{"compound": "tetragonal V2CO", "space_group": "#141", "method": "GGA-PBEsol", "V/N [Å³/atom]": 8.9}
{"compound": "CaZnHgF6", "space_group": "Imm2", "method": "GGA-PBEsol", "V/N [Å³/atom]": 12.6}
{"compound": "orthorhombic AgHg2GaSe2S2", "space_group": "#42", "method": "PET-OMAD-S (machine-learned potential)", "V/N [Å³/atom]": 24.7}
{"compound": "tetragonal YNiSiN", "space_group": "#129", "method": "r²SCAN", "V/N [Å³/atom]": 13.5}
{"compound": "monoclinic elemental selenium", "space_group": "#12", "method": "LDA", "V/N [Å³/atom]": 26.6, "experiment": "Se (P21/c): volume 28.47 Å³/atom (173 K, diffraction)"}
{"compound": "TiMoSi4C6", "space_group": "Pmm2", "method": "MACE-MPA-0 (machine-learned potential)", "V/N [Å³/atom]": 11.2}
{"compound": "BiCuO4", "space_group": "Cmmm", "system": "-1% biaxial strain in the (001) plane", "method": "GGA-PBEsol", "V/N [Å³/atom]": 11.6}
{"compound": "monoclinic Ge2BiSbSe5", "space_group": "#8", "system": "+1% uniaxial deformation along [100]", "method": "r²SCAN", "V/N [Å³/atom]": 27.8}
{"compound": "rhombohedral ordered In0.5Ga0.25Al0.25As", "space_group": "#160", "method": "GGA-PBEsol", "V/N [Å³/atom]": 25.4}
{"compound": "monoclinic Ni-Sn compound Ni5Sn", "space_group": "#12", "method": "GGA-PBEsol", "V/N [Å³/atom]": 11.7}
{"compound": "La2GaSbTe6", "space_group": "Cm", "method": "LDA", "remark": "doubtful: this method may have relaxed the cell to another structure than the given one", "V/N [Å³/atom]": 34.3}
{"compound": "monoclinic ordered Al0.6Ga0.4Sb0.4As0.6", "space_group": "#8", "method": "HSE", "V/N [Å³/atom]": 25.2}
{"compound": "tetragonal Ga4As2BiP", "space_group": "#82", "method": "vdW-DF2", "V/N [Å³/atom]": 27.5}
{"compound": "hexagonal LuSH", "space_group": "#187", "method": "TM", "V/N [Å³/atom]": 13.8}
{"compound": "orthorhombic Mg2AsN3", "space_group": "#36", "method": "LDA", "V/N [Å³/atom]": 11.7}
{"compound": "tetragonal ordered Mg0.75Cd0.25ZnZr", "space_group": "#107", "method": "SevenNet-l3i5 (machine-learned potential)", "remark": "doubtful: it relaxed to a cell whose proportions differ from the given one's by over 8%", "V/N [Å³/atom]": 20.0}